With DFT (PBEsol), we obtain for Hf1 O6 Pb2 Ti1 (#123) an onset of strong absorption (10 per μm) of 3.012 eV, a reflectance at 589 nm of 26.10 %, a refractive index at 589 nm of 3.089, an extinction coefficient at 589 nm of 0.005, a refractive index at 193 nm of 2.381 and an extinction coefficient at 193 nm of 1.897.
With RPA@r²SCAN, we obtain for nickel monoaluminide (#166) a formation energy of -0.37 eV/atom. Experiment gives NiAl (CsCl type, Pm-3m) a formation enthalpy of -28.3 kcal/mol (298 K).
Calculations on tetragonal calcium titanate perovskite (-2.25% uniaxial strain along [001]) with DFT (PBEsol) (remark: doubtful) yield a mean electron effective mass of 0.71 m_e.
With DFT (LDA), we obtain for Hg4 Se1 Te4 Zn1 (#44) a formation energy of -0.14 eV/atom.
With DFT (PBEsol), we obtain for Pt5Zn3 (Cmmm) a density of states within about 0.2 eV of the Fermi level of 0.544 states/eV per atom.
With r²SCAN+D3(BJ), we obtain for Sn1 Te8 Ti1 Zr2 (#12) a density of states within about 0.4 eV of the Fermi level of 0.364 states/eV per atom.
With DFT (r2SCAN), we obtain for Al5 As2 Sb3 (#160) a hole mass (harmonic mean over directions) of 0.235 m_e.
Calculations on Pb1 Ta3 (#121) (-4.5% biaxial strain in the (110) plane, other dimensions held) with DFT (r2SCAN) yield a mean distance to the nearest neighbour of 2.713 Å, a shortest distance from Ta to its first shell of neighbours of 2.561 Å and a longest distance from Ta to its first shell of neighbours of 3.154 Å.
Calculations on Ag1 Cu4 U1 (#216) with HLE17 (remark: not the ground state) yield a density of states within about 0.2 eV of the Fermi level of 0.596 states/eV per atom, a spin polarisation near the Fermi level of 3.98 % and a largest spin moment on one atom of 2.956 μB.
With DFT (PBEsol), we obtain for ScTa2In3 (Cmmm) a formation energy of -0.02 eV/atom.
Calculations on NaLi2CrO4 (I-42m) (at 10 GPa) with TASK yield a theoretical band gap of 0.00 eV.
Calculations on Co1 Cu1 Ti1 (#63) with DFT (PBEsol) yield a formation energy of -0.28 eV/atom.
Calculations on Ge6 Mn6 Zr1 (#191) (spins parallel) with HISS yield a theoretical band gap of 0.00 eV.
Calculations on Ca2Ni3Ga (R-3m) with DFT (r2SCAN) yield a formation energy of -0.27 eV/atom.
With DFT (r2SCAN), we obtain for Ir1 Ni1 Rh1 Ru1 (#35) a density of states within about 0.2 eV of the Fermi level of 1.533 states/eV per atom and a mean Fermi velocity of 3.356 10⁵ m/s.
Calculations on Ag1 Al1 Cu1 Ta1 (#216) with MACE-MPA-0 (machine-learned potential) (remark: without LO-TO splitting) yield a highest zone-center phonon frequency of 253 cm-1.
With hybrid DFT (HSE06), we obtain for Cr6 O1 (#162) a theoretical band gap of 0.00 eV.
Calculations on Co10 Nb1 W1 (#149) (at 1.5 GPa) with SevenNet-0 (machine-learned potential) yield a volume of 11.6 Å³/atom.
With DFT (PBEsol), we obtain for Sr3Sb2P (P-62m) a volume of 33.2 Å³/atom.
With DFT (PBEsol), we obtain for Cu2CdGeTe4 (I-42m) (+4.5% shear strain between [110] and [001]) an energy relative to the unstrained cell of 4.978 meV/atom and a shear stress of 1.280 GPa.
Calculations on GaSbO4 (P2/c) with DFT (r2SCAN) yield an onset of strong absorption (10 per μm) of 4.348 eV, a reflectance at 589 nm of 12.55 %, a refractive index at 589 nm of 2.097, an extinction coefficient at 589 nm of 0.002, a refractive index at 193 nm of 2.121 and an extinction coefficient at 193 nm of 0.474.
Calculations on copper(I) hexafluoroantimonate (#148) with SevenNet-0 (machine-learned potential) yield a volume of 15.0 Å³/atom.
Calculations on La3O (R-3c) with vdW-DF2 yield a density of states within about 0.2 eV of the Fermi level of 1.346 states/eV per atom.
With PET-OMAD-S (machine-learned potential), we obtain for AgAlPbS4 (C2) a bulk modulus of 26 GPa.
With DFT (PBEsol), we obtain for Cu3 Mo2 Pt6 W1 (#65) (-2% biaxial strain in the (001) plane) a density of states within about 0.4 eV of the Fermi level of 0.533 states/eV per atom, an energy relative to the unstrained cell of 13.79 meV/atom and a mean in-plane stress, positive in tension of -8.271 GPa.
Calculations on Mo2 Si2 V1 (#127) (-2.4% biaxial strain in the (001) plane) with DFT (r2SCAN) yield a strain normal to the (001) plane of 2.811 %.
Calculations on Os4FeGa5 (P4/mmm) (-0.8% biaxial strain in the (110) plane) with DFT (PBEsol) yield a strain normal to the (110) plane of 0.629 %.
Calculations on Fe3Pt (P2/m) with PBEsol+DMFT yield a largest lasting moment of a d shell in the paramagnet of 2.295 μB and a largest instantaneous moment of a d shell of 2.632 μB.
Calculations on Fe3 Sn1 (#194) (+1% uniaxial strain along [1-100]) with DFT (r2SCAN) yield a net magnetic moment of 1.90 μB/atom. In experiments on Fe3 Sn1 (P63/mmc), the net moment is 1.7 μB/atom (at 2 K, by SQUID magnetometry, on a single crystal).
With DFT (r2SCAN), we obtain for Pb5 S3 Sn1 Te3 (#156) (-1.2% uniaxial strain along [0001]) a volume of 30.0 Å³/atom.
Calculations on Cl4 Sb4 Se3 Te1 (#156) (-1.6% biaxial strain in the (0001) plane) with DFT (LDA) yield a mean electron effective mass of 0.19 m_e.
Calculations on C₂H₈MgN₂O₄S₂ (#14) with r²SCAN+D3(BJ) yield a theoretical smallest direct gap of 4.706 eV.